DFT results

* half-Heusler SnNiZr: PET-OMATPES (a learned potential that was trained on r2SCAN), at its own relaxed structure and not DFT's volume 19 Å³ per atom [experimental value: volume = 19.04 Å³/atom (diffraction)]
* TaBiO4 (Pnna): revTPSS volume 14 Å³ per atom [experimental value: volume = 13.72 Å³/atom (diffraction)]
* WTe2 (Pmn21): DFT-PBEsol volume 26 Å³ per atom
* scheelite-type WPbO4 (I41/a): PBE+D3 (remark: D3 may have made this false) volume 15 Å³ per atom [experimental value: volume = 14.89 Å³/atom (diffraction)]
* cubic BaZrO3 (Pm-3m): HSE06+D3 volume 14 Å³ per atom [experimental value: volume = 14.73 Å³/atom (diffraction)]
* orthorhombic ScLaO3 (Pnma): vdW-DF2 volume 14 Å³ per atom [experimental value: volume = 13.31 Å³/atom (diffraction)]
* monoclinic Bi2O3: SCAN volume 16 Å³ per atom [experimental value: volume = 16.51 Å³/atom (diffraction)]
* Mn2O3 (Pbca): SCAN volume 10 Å³ per atom [experimental value: volume = 10.44 Å³/atom (diffraction)]
* CeSi (Pnma): revPBE volume 24 Å³ per atom [experimental value: volume = 24.42 Å³/atom (diffraction)]
* orthorhombic perovskite MgNaF3: LAK volume 11 Å³ per atom [experimental value: volume = 11.20 Å³/atom (175 K, diffraction)]
* P2Se5 (P21/c): vdW-DF3-opt2 volume 25 Å³ per atom [experimental value: volume = 26.97 Å³/atom (295 K, diffraction)]
* SnAg2BaS4 (I222): optB86b-vdW volume 25 Å³ per atom [experimental value: volume = 24.78 Å³/atom (diffraction)]
* orthorhombic CuGeO3 (Pmma): DFT-r2SCAN volume 12 Å³ per atom [experimental value: volume = 11.95 Å³/atom (diffraction)]
* Heusler FeCo2Ge (Fm-3m): BLYP volume 12 Å³ per atom
* Bi4Pb7Se13 (C2/m): AM05 volume 29 Å³ per atom [experimental value: volume = 28.80 Å³/atom (300 K, diffraction)]
* half-Heusler CoTiSb: AM05 volume 16 Å³ per atom